Computed values

According to r2SCAN, Ca2SiTeO6 (space group Cmc21) has a volume of 13.9 Å³ per atom.

According to PBE, Nb5PtAuBe (space group Fmmm) has a volume of 16.8 Å³ per atom.

At the r2SCAN level, CsInCl3 (space group Fm-3m) shows a volume of 33.4 Å³ per atom.

At the PBE level, La6OsI10 (space group P-1) shows a volume of 45.3 Å³ per atom. Experimentally, it has a volume of 41.38 Å³/atom (293 K, diffraction).

According to r2SCAN+U, RbMn2F6 (space group R-3m) has a volume of 16.2 Å³ per atom.

At the HSEsol level, BaMgTe2 (space group P2/m) shows a volume of 38.2 Å³ per atom.

At the r2SCAN level, ScZr6In (space group P-6m2) shows a volume of 23.0 Å³ per atom.

At the r2SCAN level, Li3CeSb2 (space group P-3m1) shows a volume of 22.8 Å³ per atom.

At the r2SCAN+rVV10 level, NdIn4Te5 (space group R-3m) shows a volume of 32.0 Å³ per atom.

According to r2SCAN+U, CoCrVO7 (space group P1) has a volume of 13.2 Å³ per atom.

According to r2SCAN, RbAgTe (space group Pmma) has a volume of 37.7 Å³ per atom.

According to r2SCAN+D4, BiRhS (space group P213) has a volume of 19.5 Å³ per atom.